Calculated properties

Au3CuSn4 in No. 12, (100) surface, 10.8 Å thick film by revPBE+D3(BJ) → calculated band gap 0.00 eV
TlNaF2 in No. 166, (11-20) surface, 7.0 Å thick film by GGA-PBE → calculated band gap 3.11 eV
ordered PdTe0.5Se1.5 in No. 4, 2D form, 1 monolayer by optB88-vdW → calculated band gap 1.29 eV
silica in No. 33, (100) surface, 12.7 Å thick film by HSE06 hybrid DFT → calculated band gap 4.03 eV; vs observed: bulk SiO2 (amorphous, fused silica): band gap = 9.0 eV (298 K)
wurtzite GaP in P63mc by HSE06@PBE → calculated band gap 2.15 eV; vs observed: GaP (wurtzite, P63mc): band gap = 2.13 eV (nanostructure, 4 K)
PtNiGeSi in No. 4 by r2SCAN meta-GGA → calculated band gap 0.00 eV
Y3Fe2 in No. 176 by GGA-PBE → calculated band gap 0.00 eV
HfSSe in No. 156, 2D form, 1 monolayer by HSE06@PBE → calculated band gap 1.54 eV
Sr4H4Br3Cl in No. 107 by GGA-PBE → calculated band gap 3.94 eV
Sr4Al6O13 in No. 217 by PBE0@PBE → calculated band gap 5.73 eV
lonsdaleite silicon by HSE06 hybrid DFT → calculated band gap 1.03 eV; vs observed: band gap = 1.2 eV (4-layer polytype, optical transmission)
CdV2O6 in C2/m by HSE06 hybrid DFT → calculated band gap 4.11 eV